DFT results

Q: What does r2SCAN give for LaMn2Ge2 in I4/mmm?
A: The site magnetic moment (max.) is 3.72 μB, the magnetisation μ0M is 0.00 T, the absolute spin polarisation at the Fermi level is 0.00 % and the ferromagnetic stabilization energy relative to the lowest competing magnetic order is -113 meV per magnetic atom.
In the lab, LaMn2Ge2 (I4/mmm) shows an ordered moment of 3 μB (for Mn, 2 K, neutron diffraction) and a saturation moment per atom of 0.6 μB (ThCr2Si2 type, powder, 4.2 K, at 20 kOe, Faraday method).

Task: estimate the r2SCAN+U result for Y3Al3V2O12 in Ia-3d (remark: the magnetic order is undecided).
Answer: site magnetic moment (max.) 1.56 μB, magnetisation μ0M 0.21 T and ferromagnetic stabilization energy relative to the lowest competing magnetic order 0.0 meV per magnetic atom

Q: What does r2SCAN+U give for VO2(B) in C2/m?
A: The site magnetic moment (max.) is 1.05 μB, the magnetisation μ0M is 0.34 T, the absolute spin polarisation at the Fermi level is 100 % and the ferromagnetic stabilization energy relative to the lowest competing magnetic order is 7 meV per magnetic atom.

Q: What does r2SCAN give for Fe2CoGe in F-43m?
A: The site magnetic moment (max.) is 2.84 μB, the magnetisation μ0M is 1.49 T, the absolute spin polarisation at the Fermi level is 40 % and the ferromagnetic stabilization energy relative to the lowest competing magnetic order is 100 meV per magnetic atom.
As measured, it has a saturation moment per atom of 1.35 μB (polycrystal, 5 K, SQUID magnetometry at 5 T).

Q: What does r2SCAN+U+rVV10 give for Sr8Y4CuW3O24 in I4/mmm?
A: The site magnetic moment (max.) is 0.71 μB, the magnetisation μ0M is 0.00 T and the ferromagnetic stabilization energy relative to the lowest competing magnetic order is -8 meV per magnetic atom.

Q: What does r2SCAN give for BaCrS2 in P4/nmm (remark: the magnetic order is undecided)?
A: The site magnetic moment (max.) is 3.31 μB, the magnetisation μ0M is 0.00 T, the absolute spin polarisation at the Fermi level is 0.00 % and the ferromagnetic stabilization energy relative to the lowest competing magnetic order is -4 meV per magnetic atom.

Task: estimate the r2SCANh result for Y4NiMn3O12 in P-1.
Answer: site magnetic moment (max.) 3.30 μB, magnetisation μ0M 0.691 T and ferromagnetic stabilization energy relative to the lowest competing magnetic order 4 meV per magnetic atom

Task: estimate the r2SCAN+U result for LiVF5·H2O in C2 (remark: the magnetic order is undecided).
Answer: site magnetic moment (max.) 0.77 μB, magnetisation μ0M 0.10 T and ferromagnetic stabilization energy relative to the lowest competing magnetic order 0.0 meV per magnetic atom